formula, symmetry, case, experimental value, functional, result
CaAgMgSi2, "I-4m2, No. 119", -, -, r2SCAN meta-GGA, crystallographic density Dx 3.827 g/cm³; mean nearest-neighbour distance 2.630 Å; a 4.234 Å; lattice parameter c 11.05 Å; ⟨d⟩ from the Mg site to its 4 NNs 2.659 Å
SnSi2, "Imma, No. 74", -, -, MACE-MPA-0 (machine-learned potential), cell volume per atom 24.7 Å³ per atom
stannite copper cadmium germanium sulfide, -, -, -, PET-OMAD-S (machine-learned potential), stiffness matrix element C44 37.03 GPa; Voigt-Reuss-Hill Poisson ratio ν_VRH 0.344; longitudinal wave speed cL in a polycrystal 4.882 km s⁻¹; transverse sound velocity vt of the polycrystalline aggregate 2.382 km s⁻¹; θD from elastic constants 296.9 K
Ga2Al4N5P, "P3m1, No. 156", -, -, revTPSS, formation enthalpy -0.85 eV/atom
lead hafnate (PbHfO3), "R3m, No. 160", 15 GPa, "PbHfO3 (perovskite, Pbam) at ambient pressure: band gap = 3.4 eV (optical measurement)", HSE06 hybrid DFT, calculated electronic band gap 3.95 eV
VB3, "C2/m, No. 12", -, -, DFT-LDA, cell volume per atom 7.4 Å³ per atom
RbMgAgTe2, I-4m2, -, -, GGA-PBEsol, B0 23 GPa
BaLaIr2Ge6, Amm2, -, -, r2SCAN meta-GGA, θD from elastic constants 302.5 K
Pb2MgSe3, P-3m1, -, -, PET-OMAD-S (machine-learned potential), B0 50 GPa
SbInSe2, "R-3m, No. 166", -, -, r2SCAN meta-GGA, polycrystalline shear modulus in the Voigt-Reuss-Hill approximation 22.36 GPa; VRH-averaged elastic modulus E 56.59 GPa; stiffness matrix element C11 78.66 GPa; stiffness matrix element C12 23.70 GPa; stiffness matrix element C13 30.93 GPa; stiffness matrix element C33 44.37 GPa
V2NbSi2, P4/mbm, -, -, HSE06 hybrid DFT, calculated electronic band gap 0.00 eV
Pb2Si, I-4m2, -, -, r2SCAN meta-GGA, crystallographic density Dx 7.258 g/cm³; mean nearest-neighbour distance 2.761 Å; a 4.516 Å; lattice parameter c 19.85 Å; ⟨d⟩ from the Si site to its 4 NNs 2.724 Å
titanium monofluoride (TiF), "R-3m, No. 166", 6 GPa, -, HSE06+D3(BJ), lowest q = 0 optical phonon frequency ν_opt (minus sign if imaginary) 180.7 cm^-1
Sr4GeS5, I4, -, -, HSE12s, calculated minimum direct energy gap 3.494 eV; direction-averaged hole mass mh (harmonic mean) 1.519 m_0
CsRbK2Cd4As4, "C2/m, No. 12", uniaxial strain ∥ [001]: +1.2%, -, r2SCAN meta-GGA, E(ε) − E(0) 1.001 meV per atom; longitudinal stress in uniaxial tension (+) or compression (−) 0.842 GPa
Sr2Ag3In, "Cm, No. 8", -, -, HSE06 hybrid DFT, θD from elastic constants 172.6 K